orthorhombic Si5C3Ge2 [Imm2], at 1.5 GPa; r²SCAN; computed band-gap energy: 0.00 eV
Sn3Si5 [R3m], +2% biaxial strain in the (0001) plane; DFT-LDA; computed band-gap energy: 0.00 eV
cubic ZrHfSr2O6 [Fm-3m], at 5 GPa; HSE03; computed band-gap energy: 4.88 eV
LaLuO3 [P3m1]; GW (G0W0 from PBE) (remark: doubtful: the k-points may have missed a band edge, or a crossing of bands); computed band-gap energy: 4.69 eV [experiment: LaLuO3 (Pnma): optical gap 5.6 eV (at an unstated temperature, on a single crystal)]
rhombohedral CdPbSSe [R3m]; LDA (VWN); computed band-gap energy: 0.44 eV
cubic HfO2; PBE0; computed band-gap energy: 6.15 eV [experiment: HfO2 (phase not stated): band gap 5.8 eV]
rhombohedral Sb2Se2Te [R-3m], +2% biaxial strain in the (0001) plane; PBE0@PBE; computed band-gap energy: 0.82 eV
tetragonal SnTiSr2O6 [I4/m], at 2 GPa; HSE; computed band-gap energy: 4.58 eV
hexagonal BiIn3Ni8 [P-6m2], at 6 GPa; GGA-PBEsol; computed band-gap energy: 0.00 eV
InGaAsSb [P3m1], at 1.5 GPa; LAK; computed band-gap energy: 0.65 eV
W3Mo4 [Fmmm], +1.6% biaxial strain in the (001) plane; revTPSS; computed band-gap energy: 0.00 eV
hexagonal AlGaIn2O6 [P-6m2]; PBE0@PBE; computed band-gap energy: 4.18 eV